compound, space group, case, method, calculated band gap E_g [eV], experiment
rucklidgeite (Bi₂PbTe₄), -, "sheet, 1 ML", LAK, 1.44, "Bi2PbTe4 (R-3m): band gap 0.23 eV (an indirect gap, at 17 K, by angle-resolved photoemission, on a single crystal)"
(010) Sn₂Sb₂Te₅ surface, Cm, d_slab = 9.3 Å, HSEsol, 0.00, -